Computed values

Within DFT (PBEsol), MgZnO2 (P3m1, no. 156) (+3% isotropic strain within the (0001) plane) is found to have a static dielectric constant of 8.

Within DFT (PBE), CuAu-I GaAlAs2 (-2% isotropic strain within the (001) plane) (remark: doubtful) is found to have a static dielectric constant of 14.

InGa2ScN4 (P3m1, no. 156) (uniaxial strain ε = -1% along [0001]) was studied in DFT (PBEsol) (remark: doubtful), where its static dielectric constant equals 12.

Within DFT (r2SCAN), ZrSi5N8 (R-3m, no. 166) is found to have a static dielectric constant of 23.

Within DFT (r2SCAN), ScAlN2 (P3m1, no. 156) is found to have a static dielectric constant of 11.

InGa2Al3N6 (P3m1, no. 156) (biaxially strained by -2.4% in the (10-10) plane, cell otherwise fixed) was studied in DFT (PBE), where its static dielectric constant equals 10.

Within DFT (PBE), quartz (silica) (P3_221, no. 154) (under 3 GPa pressure) is found to have a static dielectric constant of 5. As measured, SiO2 (quartz, P3121) at ambient pressure has a static permittivity of 4.6 (at 1 kHz).

Within DFT (PBE), YScInN3 (P3m1, no. 156) (-3% isotropic strain within the (0001) plane) is found to have a static dielectric constant of 43.

carbon (C) (Fd-3m, no. 227) (biaxially strained by -1.5% in the (001) plane, cell otherwise fixed) was studied in DFT (PBE), where its static dielectric constant equals 6. In experiments on unstrained C (Fd-3m), the static permittivity is 5.7 (roughly).

Within DFT (PBEsol), rutile hafnium oxide (uniaxial strain ε = -2% along [100]) is found to have a static dielectric constant of 26. Measurements on unstrained HfO2 (phase not stated) find a static permittivity of 25 (bulk value).

ZrSn3C4 (P-43m) (+0.5% uniaxial strain along [001]) was studied in DFT (PBEsol), where its static dielectric constant equals 16.

Within DFT (PBEsol), BaPbTi2O6 (I4mm) is found to have a static dielectric constant of 228.

Within PBE+D3(BJ), CaCdCl4 (P2/m, no. 10) is found to have a static dielectric constant of 6.

Within DFT (PBEsol), GaAlP2 (Pmn2_1, no. 31) is found to have a static dielectric constant of 12.

Within DFT (r2SCAN), cubic perovskite barium zirconate (starting from the Pm-3m structure) is found to have a static dielectric constant of 54. In experiments on BaZrO3 (Pm-3m), the static permittivity is 43 (ceramic, at 1 MHz).

spinel magnesium orthogermanate was studied in DFT (PBEsol), where its static dielectric constant equals 8.

Within DFT (PBEsol), In2AlN3 (I-4m2) (on the lattice of Ga2AlN3) (remark: doubtful) is found to have a static dielectric constant of 9.

Within DFT (PBEsol), Pb2ZrGeO6 (Amm2, no. 38) (-1.2% isotropic strain within the (100) plane) is found to have a static dielectric constant of 71.

cubic lithium iodide was studied in DFT-LDA, where its static dielectric constant equals 13. Measurements on it find a static permittivity of 16.85.

Ga3AlN4 (P-43m, no. 215) (uniaxial strain ε = +0.5% along [111]) was studied in DFT (PBE), where its static dielectric constant equals 10.

zinc-blende SiGe (F-43m) (+1.6% biaxial strain in the (001) plane, other dimensions held) was studied in DFT (PBEsol) (remark: doubtful), where its static dielectric constant equals 16.

SnSi3O8 (C2/m) (+2% biaxial strain in the (010) plane, other dimensions held) was studied in DFT (PBEsol), where its static dielectric constant equals 18.

Hf2ZrS6 (P-3m1, no. 164) (+1.5% axial strain along [1-100] at fixed cross-section) was studied in PBE+D3(BJ), where its static dielectric constant equals 33.

Within DFT (PBEsol), BeS2 (Cccm) (+4.5% biaxial strain in the (001) plane) (remark: doubtful) is found to have a static dielectric constant of 8.